Computed values

intermetallic CoPt2Ni (Pmmm) by r2SCAN => total magnetic moment per atom 0.92 μ_B/atom
Sr6SnGeO2 (Pmma), 2 + 2 superlattice by PBEsol => cell volume per atom 25.7 Å3/atom
fcc iridium (Fm-3m) by PET-OMat-S (machine-learned potential) => cell volume per atom 14.5 Å3/atom; vs experiment: volume = 14.15 Å³/atom (diffraction)
Sc2In2AlGaN6 (Pmm2), superlattice, 1/1 stacking by LDA => calculated band-gap energy 1.40 eV
cesium tin phosphide CsSnP (P6_3mc) by PBEsol => cell volume per atom 32.5 Å3/atom
SnCdSeS (R-3m), superlattice, 2/2 stacking by PBEsol => theoretical density 6.150 g/cm³, average nearest-neighbor distance 2.809 Å, lattice parameter a 4.051 Å, lattice parameter c 38.99 Å, average bond length from S to its 6 closest atoms 2.812 Å, average bond length from Se to its 6 closest atoms 2.888 Å
B4 magnesium selenide by PBE => calculated band-gap energy 2.66 eV; vs experiment: MgSe (zinc blende, F-43m): band gap = 4.05 eV (300 K)
Ba2AsPBr2 (P1), superlattice, 1/1 stacking by PBEsol => cell volume per atom 32.4 Å3/atom
BiSbSe2Te, sheet by PBE+D3(BJ) => lattice parameter a 4.142 Å, average nearest-neighbor distance 2.899 Å, vertical height h between the lowest and highest atoms 7.255 Å
ordered ZnSe0.5S0.5 (P-4m2) by HSE06@PBE => calculated band-gap energy 2.50 eV
Pb3CdSe2S2 (R3m), superlattice, 2/2 stacking by PBEsol => reciprocal of the direction-averaged inverse hole effective mass 0.251 m₀
ordered NbAs0.5P0.5 (Pmm2), superlattice, 1/1 stacking by r2SCAN => ΔH_f -0.91 eV atom⁻¹
MoSeTe, 2D sheet, parallel-stacked bilayer with Te in the hollow position by r2SCAN (remark: doubtful) => ionization potential (IP) 5.71 eV
CuPt (P4/mmm), 1 + 1 superlattice by PBE => calculated band-gap energy 0.00 eV
PrTaTe (P4/nmm) by PET-OMat-S (machine-learned potential) => stiffness matrix element C11 107.7 GPa, stiffness matrix element C12 121.3 GPa, stiffness matrix element C13 55.15 GPa, stiffness matrix element C33 145.5 GPa, stiffness matrix element C44 36.94 GPa, maximum zone-centre vibrational frequency of the computational cell 168.7 1/cm
intermetallic CoPtAl2 (P2_1) by PBEsol => cell volume per atom 13.2 Å3/atom